Simulation summary

| formula | symmetry | system | functional | calculated electronic band gap [eV] | measured |
|---|---|---|---|---|---|
| GeNbCSn | P3m1 | - | LAK | 0.0 | - |
| MgTiO3 | R3m | - | r2SCAN | 2.9 | MgTiO3 (geikielite, R-3): band gap = 3.7 eV |
| ordered GaSe₀.₇₅S₀.₂₅ | P3m1 | (0001) biaxial strain, ε = +2% | PBE+D3(BJ) | 0.5 | - |
| ordered KCl₀.₅Br₀.₅ | P4/mmm | lattice fixed to that of Tl₂ClBr | LDA | 4.1 | - |
| Bi₂O₃ (bismuth oxide) | P4̄2₁c | - | HSE06@PBE | 2.5 | band gap = 2.58 eV (β, indirect) |
| Hf2TaNbC4 | I4/mmm | - | MS2 | 0.0 | - |
| Re₄SSe₅Te₂ | Pm | - | PBE | 0.0 | - |
| NbTi₂ReS₈ (niobium titanium rhenium sulfide) | P3m1 | lattice fixed to that of NbW₂ReS₈ | LDA | 0.0 | - |
| ordered AlP₀.₂₅As₀.₇₅ | Amm2 | (001) biaxial strain, ε = +0.75% | LDA | 1.4 | - |
| Ti-Ru-Ir-Al compound TiRuIrAl | P4mm | at a pressure of 9 GPa | optB88-vdW | 0.0 | - |
| ZrSiC₂ | P3m1 | - | PBE0@PBE | 2.1 | - |
| PbMgS₂ (lead magnesium sulfide) | P3m1 | - | r2SCAN | 1.4 | - |
| wurtzite LiF | - | - | PBEsol | 7.6 | LiF (Fm-3m): band gap = 13.6 eV (direct, at zone centre) |
| α-B | R-3m | -0.8% biaxial strain in the (10-10) plane | r2SCAN | 1.4 | unstrained B (phase not stated): band gap = 1.55 eV (298 K) |
| Hf₃Nb₂C₅ (hafnium niobium carbide) | R3̄m | at a pressure of 10 GPa | optB88-vdW | 0.0 | - |
| 2H-GaP | - | - | HSE06@PBE | 2.2 | GaP (P63mc): band gap = 2.19 eV (nanostructure, film, 10 K, photoluminescence excitation) |
| Co₇Si₄ (cobalt silicide) | P6̄m2 | - | PW91 | 0.0 | - |
| Ru-Ni compound RuNi₃ | Pmmn | strained +1.12% in shear between [001] and [100] | PBEsol | 0.0 | - |
| CuAu-ordered Ga2AsP | P-4m2 | - | PBEsol | 0.7 | Ga2AsP (alloy, F-43m): band gap = 2.0 eV (300 K) |
| MgZn3S2Se2 | P3m1 | +3% uniaxial strain along [1-100], other dimensions held | PBE0@PBE | 3.2 | - |
| Ta-Ru-Co-Al compound TaRuCoAl | P4mm | at a pressure of 4 GPa | LDA | 0.0 | - |
| PbTiO₃ (lead titanium oxide) | R3m | - | LDA+U | 2.4 | - |
| ordered Ge₀.₇₅Si₀.₂₅ | P3m1 | -1% [0001] uniaxial strain | PW91 | 0.0 | - |
| GeSiO4 | P21 | +0.75% biaxial strain in the (001) plane | B3LYP | 6.1 | - |